PdAgLiI$_6$ (C2) | HSE06 | theoretical band gap: 0.34 eV
manganous acid (Cc) | r2SCAN+U | volume: 7.7 Å³ per atom
SbAsS$_3$ (P2$_1$/c) | r2SCAN+rVV10 | volume: 24.9 Å³ per atom
siderite (FeCO3) (R-3c) | r2SCAN | density: 3.98 g/cm³ | energy above competing phases: 23 meV/atom | cohesive energy: 5.60 eV/atom [measured: density = 3.94 g/cm³ (siderite)]
GdTa4C5 (R-3m) | r2SCAN | largest atomic moment: 6.92 μB | magnetisation: 0.68 T | size of the spin polarisation at Fermi level: 3 % | lead of parallel spins over the best other order: 6 meV per magnetic atom
N2O3 (P21/m) | r2SCAN+D4 | energy of formation: -0.01 eV per atom
VCrTl$_2$Cl$_6$ (C2) | r2SCAN | volume: 25.6 Å³ per atom
CaMnCoB6 (Imm2) | r2SCAN | shear modulus: 153.9 GPa | Young's modulus: 366 GPa
V4SeS3 (Pmm2) | r2SCAN | largest atomic moment: 2.24 μB | magnetisation: 0.00 T
CuLuS$_2$ (Cm) | r2SCAN | energy of formation: -1.55 eV per atom
lithium hexafluorophosphate (P4$_2$/mcm) | r2SCAN | energy of formation: -2.88 eV per atom [measured: LiPF6 (R-3): formation enthalpy = -2296 kJ/mol (298.15 K)]
UCaBa$_2$O$_6$ (Fm-3m) | r2SCAN | density: 6.54 g/cm³ | energy above competing phases: 27 meV/atom | cohesive energy: 6.23 eV/atom
TiCo2Al5 (I4/mmm) | r2SCAN | energy of formation: -0.47 eV per atom
Rh$_3$Y$_2$Si$_2$ (C2/m) | r2SCAN | density: 7.31 g/cm³ | energy above competing phases: 137 meV/atom | cohesive energy: 5.82 eV/atom | states at Fermi level: 0.34 per eV per atom
Mg$_4$OF$_6$ (P6$_3$mc) | r2SCAN | electronic permittivity by r2SCAN: 2.21
Rh$_5$CeAs$_3$ (Cmcm) | PBE | net moment: 0.00 μB per atom
magnesium aluminium oxide (R3m) | r2SCAN | energy of formation: -3.21 eV per atom [measured: MgAl2O4 (Fd-3m): formation enthalpy = -2299 kJ/mol (298 K, NIST-JANAF thermochemical tables)]
perovskite sodium magnesium hydride | PBE | energy of formation: -0.21 eV per atom [measured: formation enthalpy = -145 kJ/mol (from hydrogen's equilibrium pressures)]
Ir$_8$Ni$_8$Hf$_6$Si$_7$ (Fm-3m) | PET-OMAD | rise of pressure for each kelvin at fixed volume and 300 K by a learned potential: 5.86 MPa/K
Magnéli phase tetravanadium heptoxide | HSE06 | theoretical band gap: 1.48 eV [measured: band gap = 0.15 eV]
MnTl$_2$O$_4$ (P-3m1) | r2SCAN+rVV10 | theoretical band gap: 0.52 eV
LiAsF$_4$ (C2) | HSE06 | theoretical band gap: 6.60 eV
ZnNdSb$_2$ (P4/nmm) | r2SCAN+rVV10 | energy given off on taking up N2: 0.89 eV per molecule
NaZn2InS4 (R-3m) | HSE06 | theoretical least direct gap: 3.25 eV
calcium ferrate(IV) (Pnma) | r2SCAN | density: 4.53 g/cm³ | cohesive energy: 5.33 eV/atom | states at Fermi level: 0.059 per eV per atom
monoclinic Cu$_2$SiS$_3$ | HSE06 | theoretical least direct gap: 2.51 eV [measured: band gap = 2.56 eV (powder)]
beryllium difluoride (I-4m2) | r2SCAN, of the electrons alone | refractive index: 1.202 | birefringence: 0.003 [measured: BeF2 (amorphous): refractive index = 1.275 (at 589 nm)]
Cs2NaIrF6 (P-3m1) | r2SCAN+rVV10 | energy of formation: -2.53 eV per atom
CrNaRb$_2$F$_5$ (P4/mmm) | HSE06 | theoretical band gap: 4.07 eV
CsGeCl3 (P21/m) | HSEsol | volume: 33.5 Å³ per atom
InNbRu$_2$ (Fm-3m) | r2SCAN | volume: 15.9 Å³ per atom
Pb$_2$CsF$_5$ (P-3m1) | HSE06 | energy of formation: -2.44 eV per atom